Calculated properties

Compound; Space group; Case; Functional; Remark; Result; expt.
L12 ZrPt3; Pm-3m; -; r²SCAN+D3(BJ); -; mean atomic volume 16.0 Å^3/atom; volume = 15.88 Å³/atom (diffraction)
Cu4NiSi2S7; P1; Ga substituting for Si, 1 in 4; DFT (PBEsol); -; substitution energy E_sub 0.04 eV; -
C49 TiSi₂; #63; V_Si (q = 0) (8-fold site), 30-atom supercell, Ti-rich conditions; HSE06 hybrid DFT; doubtful: it includes the strain energy of another functional's geometry; formation energy 0.57 eV; -
YFBr2; -; sheet; HSE06 hybrid DFT; -; ionization potential 8.28 eV; -